Computed values

MS1 run on GdNi4As2 in P42/mnm finished: magnetization M = 1.07 μB/atom
rVV10 run on MgMoF6 in C2/m, isolated sheet, 2 layers finished: magnetization M = 0.25 μB/atom
HSE06 run on (110) MnFe2CoNi2 surface in P4mm, 5.2 Å film finished: magnetization M = 2.26 μB/atom
r2SCAN run on EuHg3, thin (0001)-oriented layer, about 8 Å thick (remark: not the ground state) finished: magnetization M = 1.83 μB/atom
vdW-DF run on MgCoO3 in R-3 finished: magnetization M = 0.20 μB/atom
HSE06 run on VPd3, thin (111)-oriented layer, about 11 Å thick finished: magnetization M = 0.48 μB/atom
PBEsol run on NiCu4, thin (110)-oriented layer, about 8 Å thick ({210} on the underlying cubic axes), with Ru for the outermost Cu finished: magnetization M = 0.54 μB/atom
r2SCAN run on MnAl4, thin (110)-oriented layer, about 9 Å thick ({210} on the underlying cubic axes), with Ga for the outermost Al finished: magnetization M = 0.60 μB/atom
r2SCAN run on FeAuZn in P4/nmm, (110) surface, 8.3 Å film finished: magnetization M = 0.92 μB/atom
HISS run on CaMnRuSi2 in I-4m2, (100) surface, 6.0 Å film finished: magnetization M = 0.82 μB/atom
PBEsol run on (10-10) Pt5Ni surface in P-62m, 8.1 Å film finished: magnetization M = 0.38 μB/atom
HSE06 run on lacunar spinel V4GaSe8 in F-43m finished: magnetization M = 0.38 μB/atom; vs experimental value: V4GaSe8 (rhombohedral lacunar spinel, R3m): saturation moment per atom 0.06462 μB (single crystal, in a saturating field, SQUID magnetometry)